First-principles data

cubic antiperovskite Na3OCl (+2% biaxial strain in the (111) plane, other dimensions held) was studied in DFT (PBEsol), where its low-frequency dielectric constant equals 21.
orthorhombic Bi2Se3 [No. 62] (at 6 GPa) was studied in DFT (LDA), where its longest Bi bond length in the first coordination shell equals 3.135 Å and its volume change equals -9.472 %.
tetragonal AlTiCN [No. 123] (on the lattice of VTiCN) was studied in PW91, where its density of states within about 0.2 eV of the Fermi energy equals 0.058 states/eV per atom.
trigonal SnTiSSe3 [No. 156] was studied in r²SCAN+D3(BJ), where its ΔEf equals -0.9 eV per atom.
Within PBE+D3(BJ), monoclinic ordered Sb2S1.5Te1.5 [No. 12] (-1.5% biaxial strain in the (100) plane) is found to have an energy relative to the unstrained structure of 3.206 meV/atom and an average in-plane stress (tensile positive) of -1.211 GPa.
tetragonal Mo2CuNiAl8 [No. 123] (-1.2% biaxial strain in the (100) plane) was studied in EAM (force field), where its energy relative to the unstrained structure equals 0.163 meV/atom and its average in-plane stress (tensile positive) equals -0.153 GPa.
Experimentally, ZrP2 (distorted PbCl2 type, orthorhombic, Pnma) has a = 6.493, b = 3.512, c = 8.743 Å (Pnma setting, powder XRD, on the paper's own axes). Experimentally, unstrained ZrP2 (Pnma) has a density of 5.098 g/cm³ (X-ray). orthorhombic ZrP2 [No. 62] (-1% uniaxial strain along [010]) was studied in DFT (PBEsol), where its unit-cell edge length a equals 6.435 Å, its unit-cell parameter b equals 3.446 Å, its c-axis lattice parameter equals 8.748 Å, its calculated density equals 5.245 g/cm3, its mean NN distance equals 2.577 Å and its minimum first-shell distance around P equals 2.357 Å.
trigonal Si3Ge2Sn [No. 156] (-1.2% biaxial strain in the (10-10) plane) was studied in DFT (PBE), where its volume equals 24 Å^3/atom.
Within DFT (PBEsol), ScYN2 [R-3m] (remark: without LO-TO splitting) is found to have a highest phonon wavenumber at q = 0 (without LO–TO splitting) of 594 cm⁻¹.
Within Stillinger-Weber (force field), trigonal HgZnSTe [No. 156] (at 1.5 GPa) is found to have a volume of 26 Å^3/atom.
B2 RuTa was studied in WC, where its density of states within about 0.2 eV of the Fermi energy equals 1.559 states/eV per atom and its avg. Fermi velocity vF equals 3.021 10⁵ m/s.
L10 PtHg was studied in DFT (PBEsol) (remark: doubtful: it includes the strain energy of another functional's geometry), where its ΔEf equals 0.0 eV per atom.